Computed values

Task: estimate the DFT (PBE) result for a sheet of Hf3ZrSe8 (+0.75% biaxial strain in its plane).
Answer: electron affinity 5.00 eV

Q: What does DFT (PBEsol) give for CoPtNi6 in P4/mmm?
A: The net magnetic moment μ is 0.74 μB/atom.

Task: estimate the DFT (PBEsol) result for NbBiSr2O6 in P4/mmm, tetragonal.
Answer: mean atomic volume 15.3 Å3/atom

Task: estimate the HSE06@PBE result for Ga2B2N3As in P-6m2, hexagonal.
Answer: computed band gap 1.01 eV

Task: estimate the PBE+D3(BJ) result for Si5C3 in R3m, rhombohedral (3 GPa).
Answer: lattice constant a 2.700 Å, lattice parameter c 42.01 Å, ρ 3.315 g/cc, mean nearest-neighbour (NN) spacing 1.871 Å, shortest center-to-vertex distance in the Si coordination polyhedron 1.758 Å and d_max from Si to its first coordination shell 2.751 Å

Task: estimate the PBE0 result for ordered Sn0.375Si0.125Ge0.5 in Cm, monoclinic (biaxially strained by -0.5% in the (001) plane) (remark: doubtful: the k-mesh, or the interpolation on it, may be too coarse).
Answer: computed minimum vertical band gap 0.479 eV

Task: estimate the WC result for MnCr2S4 in C2/m.
Answer: computed band gap 0.00 eV

Q: What does r²SCAN+rVV10 give for ordered Cd0.5Zn0.5O in P-4m2, tetragonal ([100] axis strained uniaxially by +1.5%)?
A: The computed minimum vertical band gap is 0.315 eV.

Q: What does MACE-MPA-0 (machine-learned potential) give for Nb2HfC2Si in P3m1, trigonal?
A: The K0 is 196 GPa.

Task: estimate the GFN1-xTB (tight binding) result for Ti3GeO8 in P3m1, trigonal (+2% equibiaxial strain in (11-20), other strain components zero) (remark: doubtful).
Answer: hole eff. mass (directional harmonic avg.) 2.437 m_e

Task: estimate the DFT (PBE) result for thortveitite-type Mg2As2O7 ([100] axis strained uniaxially by +2%).
Answer: mean atomic volume 12.4 Å3/atom
In experiments on unstrained Mg2As2O7 (C2/m), the volume is 11.77 Å³/atom (diffraction).

Task: estimate the DFT (r2SCAN) result for BaSr2Co2O6 in I4/mmm.
Answer: largest local magnetic moment (spin contribution) 2.730 Bohr magnetons

Q: What does DFT (PBEsol) give for ordered MnTe0.5Se0.5 in R-3m, rhombohedral?
A: The net magnetic moment μ is 0.00 μB/atom.

Task: estimate the DFT (r2SCAN) result for BiAgCs2Cl6 double perovskite (biaxially strained by -2.4% in the (111) plane).
Answer: lattice constant a 10.74 Å, ρ 4.277 g/cc, mean nearest-neighbour (NN) spacing 2.885 Å, shortest center-to-vertex distance in the Cl coordination polyhedron 2.671 Å, d_max from Cl to its first coordination shell 2.697 Å and εzz (z normal to the (111) plane) 2.788 %
When unstrained BiAgCs2Cl6 (Fm-3m) is measured, a = 10.775 Å (powder X-ray diffraction at room temperature).

Task: estimate the DFT (PBEsol) result for GaInO3 in R3c, rhombohedral (with the lattice vectors of ScGaO3).
Answer: mean nearest-neighbour (NN) spacing 1.954 Å and ⟨d⟩ from the In site to its 6 NNs 2.163 Å

Q: What does PET-OMat-S (machine-learned potential) give for In2GaAlN4 in Aem2?
A: The mean atomic volume is 13.4 Å3/atom.

Task: estimate the DFT (PBEsol) result for Sn2AuNi in P-3m1, trigonal.
Answer: DOS near EF (about ±0.2 eV) 0.448 states/eV per atom and average Fermi velocity 7.376 10⁵ m/s

Q: What does DFT (r2SCAN) give for ordered Nb4NiSn0.5Si0.5 in P422, tetragonal?
A: The DOS near EF (about ±0.4 eV) is 0.798 states/eV per atom.

Q: What does DFT (PBEsol) give for CuPt-ordered InP0.5As0.5 ([0001] axis strained uniaxially by +1%)?
A: The elastic strain energy is 0.777 meV/atom and the uniaxial stress (tension positive) is 0.954 GPa.

Task: estimate the MACE-MPA-0 (machine-learned potential) result for Al2MnLa in P4/mmm, tetragonal.
Answer: formation energy from the elements -0.22 eV atom⁻¹

Q: What does PET-OMAD-S (machine-learned potential) give for ordered CdS0.875Se0.125 in P3m1, trigonal ([1-100] axis strained uniaxially by +4.5%)?
A: The elastic strain energy is 7.759 meV/atom and the uniaxial stress (tension positive) is 2.310 GPa.

Q: What does DFT (PBEsol) give for Al2Co2Ti in I4mm, tetragonal ([100] axis strained uniaxially by +2%)?
A: The DOS near EF (about ±0.2 eV) is 0.768 states/eV per atom, the elastic strain energy is 2.642 meV/atom and the uniaxial stress (tension positive) is 3.194 GPa.

Task: estimate the DFT (r2SCAN) result for ordered Ba0.5Sr0.5ZrO3 in P4/mmm, tetragonal (+5.4% shear, axes [100] and [001]).
Answer: mean nearest-neighbour (NN) spacing 2.251 Å, shortest center-to-vertex distance in the O coordination polyhedron 2.089 Å and d_max from O to its first coordination shell 2.090 Å

Task: estimate the HSE06@PBE result for Ba2SI2 in Ibam, orthorhombic ([010] axis strained uniaxially by -1.5%).
Answer: computed band gap 3.75 eV

Q: What does DFT (PBEsol) give for MnAg2N2 in P-3m1, trigonal?
A: The lowest zone-centre optic mode frequency (negative when imaginary) is -101.5 cm-1.

Q: What does DFT (PBEsol) give for Ni3Cu in Pm-3m, cubic?
A: The largest local magnetic moment (spin contribution) is 0.487 Bohr magnetons.

Task: estimate the TPSS result for TiAu in Pm-3m (on the lattice of TiFe).
Answer: DOS near EF (about ±0.2 eV) 1.257 states/eV per atom, average Fermi velocity 3.934 10⁵ m/s and largest local magnetic moment (spin contribution) 0.000 Bohr magnetons
As measured, TiAu (Pmma) has an ordered moment of 0.15 μB (for Ti, at 2 K, by neutron diffraction, on a polycrystal).

Task: estimate the DFT (r2SCAN) result for SrGe2 in P6/mmm, hexagonal.
Answer: DOS near EF (about ±0.2 eV) 0.422 states/eV per atom and average Fermi velocity 7.385 10⁵ m/s

Task: estimate the DFT-LDA result for MnTiO4 in Cmmm (+0.8% biaxial strain in the (100) plane).
Answer: mean atomic volume 9.6 Å3/atom

Task: estimate the DFT-LDA result for Pt4Mn in I4/mmm, tetragonal.
Answer: DOS near EF (about ±0.2 eV) 1.310 states/eV per atom, electron spin polarization in an energy window around EF 25.87 % and largest local magnetic moment (spin contribution) 3.453 Bohr magnetons

Q: What does DFT (PBEsol) give for MoZrN2 in P3m1, trigonal?
A: The mean atomic volume is 13.2 Å3/atom.

Q: What does hybrid DFT (HSE06) give for InS in C2/m, monoclinic (biaxially strained by +2% in the (010) plane)?
A: The computed minimum vertical band gap is 1.839 eV.
In the lab, unstrained InS (Pnnm) shows a smallest direct gap of 2.44 eV (single crystal, 300 K, optical measurements).